Computed values

crystal, symmetry, case, expt., theory, remark, result
rhombohedral Na3TaSeS3, R3c, -, -, DD-r2SCANH with spin-orbit coupling, -, computed VBM–CBM gap 3.71 eV
monoclinic SrCa(O2)2(100) slab, C2/m, -, -, DFT (r2SCAN), -, specific surface energy 0.27 J/m2
rhombohedral cobalt scandium oxide CoSc3O6, R-3, -, -, r2SCAN+rVV10, -, enthalpy of formation -3.26 eV atom⁻¹
BaSr2Y2Cu2PtO10, Cm, -, -, r2SCAN+U, -, enthalpy of formation -2.50 eV atom⁻¹
orthorhombic calcium gallate, P212121, -, -, DFT (PBEsol), -, K0 111 GPa
tetragonal tungsten molybdenum silicide WMoSi4, P4/mmm, -, -, DFT (r2SCAN), -, enthalpy of formation -0.39 eV atom⁻¹
orthorhombic SrCaPbZr3O9, Pnma, -, -, DFT (r2SCAN), -, mass density 6.10 g cm⁻³; cohesive energy 6.57 eV atom⁻¹
monoclinic TaSbO4, C2/c, -, "TaSbO4 (stibiotantalite, Pna21): density 7.46 g/cm³; TaSbO4 (Pna21): band gap 3.7 eV (powder, diffuse reflectance)", r2SCANh, -, computed Eg (direct) 3.69 eV; computed Eg^SOC 3.58 eV; mass density 7.71 g cm⁻³; energy relative to competing phases 132 meV atom⁻¹
tetragonal magnesium palladium telluride MgPd5Te2(001) slab, I4/mmm, -, -, DFT (PBEsol), -, specific surface energy 0.13 J/m2
LuY2Ga3O9, P63cm, -, -, DFT (r2SCAN), -, net magnetization 0.00 μB/atom
tetragonal KIn4(PF6)4Br, I4, -, -, r2SCAN+rVV10, -, mass density 3.64 g cm⁻³; energy relative to competing phases 68 meV atom⁻¹; cohesive energy 4.04 eV atom⁻¹
trigonal CoAl5(BO3)6, P-3, -, -, "r2SCAN, harmonic", -, "r2SCAN frequency of the lowest optical mode at Γ (negative values denote imaginary frequencies) 131 1/cm; highest optical phonon frequency at the Gamma point calculated with r2SCAN without LO/TO splitting 1276 1/cm; ω_min at cell-doubling q-points (r2SCAN, negative if imaginary) 66 1/cm; largest-magnitude imaginary frequency in the r2SCAN phonon spectrum (shown as negative, 0 if none) 0 1/cm; ω_max (r2SCAN) 1429 1/cm; average phonon frequency ⟨ω⟩ calculated with r2SCAN 613 1/cm"
orthorhombic rubidium tantalum thallium arsenide Rb5TaTl2As4, Pnma, -, -, r2SCAN+rVV10, -, modulus of rigidity 9 GPa; tensile modulus 22 GPa
tetragonal Mg6Au3Sn intermetallic, P4/mmm, -, -, DFT (PBEsol), -, mass density 7.35 g cm⁻³; energy relative to competing phases 56 meV atom⁻¹; density of states at the Fermi energy 0.32 per eV per atom
cubic cobalt manganese nitride CoMn3N4, Pm-3m, -, -, DFT (r2SCAN), -, modulus of rigidity 139 GPa; tensile modulus 347 GPa
cubic Tb4MgGa6Al6 intermetallic, Im-3m, -, -, DFT (r2SCAN), 4f levels left out, computed VBM–CBM gap 0.00 eV
orthorhombic IrIn2 intermetallic, Fddd, -, -, "r2SCAN, for the best-conducting or the mean polarisation", above a zero of ε1 at 2.33 eV that is too damped to count, energy of the first plasmon for the polarisation of highest conductivity or averaged over polarisations 13.08 eV
Ni7GeO12, P1, -, -, r2SCAN+DMFT at 600 K with no U on the anions, -, "threshold energy hν for an absorption coefficient of 5 per μm (insulator, DMFT) 0.8 eV; DMFT-calculated solar absorptivity at a film thickness of 200 nm 91 %; absorption coefficient at a wavelength of 633 nm from dynamical mean-field theory 26.1 per μm; DMFT-calculated reflectivity R at λ = 633 nm 31 %"
rhombohedral NaSc2ZrO2N2, R-3m, -, -, r2SCAN+rVV10, -, atomic volume 11.6 Å^3/atom
BiCrO3, P-1, -, "BiCrO3 (perovskite, C2/c): density 8.715 g/cm³ (from unit-cell volume)", r2SCAN+U, -, mass density 7.50 g cm⁻³; energy relative to competing phases -6 meV atom⁻¹
TlCu3In6GeTe13, R3, (01-12) surface, -, r2SCAN+rVV10, -, specific surface energy 0.43 J/m2
tetragonal nickel silicide Ni4Si, I4/m, -, -, linear response in r2SCAN, -, λ 0.17
orthorhombic PbCdSiS4, P212121, -, -, r2SCAN+rVV10, -, modulus of rigidity 14 GPa; tensile modulus 38 GPa
tetragonal Ag4Zn intermetallic, I4/m, -, -, "PBEsol, at 300 K with vibrations", -, PBEsol volume at 300 K including vibrational effects 16.42 Å^3/atom
hexagonal Y4AsSe3, P63/mmc, spin-orbit: if heavy, -, DFT (r2SCAN), -, "300 K resistivity of 8-nm-wide square nanowires from r2SCAN, corrected for spin-orbit interaction where applicable 42.6 uOhm cm"
trigonal zinc nickel titanium oxide Zn3NiTi2O9(11-20) slab, P3c1, spin-unpolarized, -, DFT (r2SCAN), -, ionization potential (IP) 6.86 eV
Mg2Hf3N4, R-3m, -, -, DFT (r2SCAN), -, K0 165 GPa
cubic molybdenum trifluoride, Pm-3m, -, "MoF3 (hexagonal, R-3c): density 4.64 g/cm³ (298 K)", r2SCAN+U, -, mass density 3.66 g cm⁻³; energy relative to competing phases 28 meV atom⁻¹
monoclinic CuB3S4, C2/m, -, -, DFT (r2SCAN), -, atomic volume 14.4 Å^3/atom
rhombohedral silver selenide AgSe(01-15) slab, R-3m, -, -, DFT (r2SCAN), -, specific surface energy 0.14 J/m2
tetragonal HfTaNi intermetallic, P4/mbm, "(100)-oriented surface, spin-unpolarized", -, DFT (r2SCAN), -, specific surface energy 2.50 J/m2
orthorhombic lanthanum platinum germanide LaPtGe2(150) slab, Immm, -, -, DFT (r2SCAN), -, work function 3.67 eV